demicheleite-(I) (BiSI) (Pnma): theory against experiment

### Volume
| source | value | notes |
|---|---|---|
| r2SCAN+D3 | 31.06 Å³/atom | calculated |
| HSE06 | 33.11 Å³/atom | calculated |
| r2SCAN+rVV10 | 30.9 Å³/atom | calculated |
| SevenNet-l3i5+D3(BJ) (machine-learned potential) | 29.73 Å³/atom | calculated |
| LAK | 34.69 Å³/atom | calculated |
| MACE-MPA-0 (machine-learned potential) | 33.62 Å³/atom | calculated |
| r2SCAN | 32.76 Å³/atom | calculated |
| rev-vdW-DF2 | 30.8 Å³/atom | calculated |
| HSE06+D3 | 28.61 Å³/atom | calculated |
| PET-MAD-S 1.6 (machine-learned potential) | 32.51 Å³/atom | calculated |
| r2SCANh | 32.63 Å³/atom | calculated |
| PBEsol | 29.91 Å³/atom | calculated |
| LDA | 28.5 Å³/atom | calculated |
| SevenNet-0+D3(BJ) (machine-learned potential) | 29.85 Å³/atom | calculated |
| experiment | 29.62 Å³/atom | diffraction |

### Formation energy
| source | value | notes |
|---|---|---|
| BEEF-vdW | -0.433 eV/atom | calculated |
| LAK | -0.436 eV/atom | calculated |
| optB88-vdW | -0.457 eV/atom | calculated |
| OFR2 | -0.46 eV/atom | calculated |
| rev-vdW-DF2 | -0.449 eV/atom | calculated |
| r2SCAN+rVV10 | -0.502 eV/atom | calculated |
| PBEsol | -0.533 eV/atom | calculated |
| r2SCAN+D3(BJ) | -0.649 eV/atom | calculated |
| LDA | -0.611 eV/atom | calculated |
| HSEsol | -0.45 eV/atom | calculated |
| optB86b-vdW | -0.452 eV/atom | calculated |
| HSE06 | -0.429 eV/atom | calculated |
| MACE-MPA-0+D3(BJ) (machine-learned potential) | -0.674 eV/atom | calculated |
| r2SCAN | -0.491 eV/atom | calculated |
| experiment | -121.2 kJ/mol, or -0.4187 eV/atom | formation enthalpy, powder, 298 K, EMF with an ionic-liquid electrolyte |
| experiment | -121.7 kJ/mol, or -0.4204 eV/atom | formation enthalpy, powder, 298 K, EMF of concentration cells |
| experiment | -120 kJ/mol, or -0.42 eV per atom | formation enthalpy, at 298 K, by electromotive force measurements |
| experiment | -116.3 kJ/mol, or -0.4018 eV/atom | formation enthalpy, powder, 298 K, decomposition pressure measurements |

### Direct gap
| source | value | notes |
|---|---|---|
| GLLB-SC, on the r2SCAN+rVV10 structure | 3.17 eV | calculated |
| SCAN | 2.00 eV | calculated |
| LDA | 1.62 eV | calculated |
| BEEF-vdW | 1.96 eV | calculated |
| vdW-DF-cx | 1.66 eV | calculated |
| optB86b-vdW | 1.69 eV | calculated |
| PBE | 1.76 eV | calculated |
| DD-r2SCANH with spin-orbit coupling, on the r2SCAN+rVV10 structure | 1.86 eV | calculated |
| an optimally tuned hybrid with spin-orbit coupling, on the r2SCAN+rVV10 structure | 1.95 eV | calculated |
| PBEsol+D3 | 1.56 eV | calculated |
| rev-vdW-DF2 | 1.67 eV | calculated |
| r2SCANh, on the r2SCAN+rVV10 structure | 2.60 eV | calculated |
| r2SCAN+rVV10, corrected for spin-orbit coupling | 1.35 eV | calculated |
| r2SCAN | 2.19 eV | calculated |
| experiment | 1.63 eV | smallest direct gap, room-temperature photoluminescence peak |

### Density
| source | value | notes |
|---|---|---|
| r2SCAN+rVV10 | 6.59 g/cm³ | calculated |
| vdW-DF3-opt2 | 6.69 g/cm³ | calculated |
| r2SCAN+D4 | 6.48 g/cm³ | calculated |
| r2SCAN | 6.217 g/cm³ | calculated |
| r2SCAN+D3(BJ) | 6.551 g/cm³ | calculated |
| PBE+D3(BJ) | 6.821 g/cm³ | calculated |
| PBEsol | 6.814 g/cm³ | calculated |
| rev-vdW-DF2 | 6.61 g/cm³ | calculated |
| experiment | 6.75 g/cm³ | paraelectric phase I, X-ray density |
| experiment | 6.6 g/cm³ | paraelectric phase I |

### Band gap
| source | value | notes |
|---|---|---|
| PBE+D3(BJ) | 1.72 eV | calculated |
| revPBE+D3 | 1.71 eV | calculated |
| LDA | 1.58 eV | calculated |
| G0W0@r2SCAN, on the r2SCAN+rVV10 structure | 2.69 eV | calculated |
| BEEF-vdW | 1.92 eV | calculated |
| QSGW, on the r2SCAN+rVV10 structure | 3.00 eV | calculated |
| GLLB-SC, on the r2SCAN+rVV10 structure | 3.16 eV | calculated |
| r2SCANh, on the r2SCAN+rVV10 structure | 2.58 eV | calculated |
| vdW-DF3-opt2 | 1.62 eV | calculated |
| PBEsol+D3(BJ) | 1.64 eV | calculated |
| r2SCAN | 2.17 eV | calculated |
| CAM-B3LYP, on the r2SCAN+rVV10 structure | 4.96 eV | calculated |
| PBEsol | 1.65 eV | calculated |
| PBE | 1.75 eV | calculated |
| experiment | 1.63 eV | band-edge photoluminescence peak at room temperature |
| experiment | 1.59 eV | - |
| experiment | 1.58 eV | optical gap, light polarised E perpendicular to c |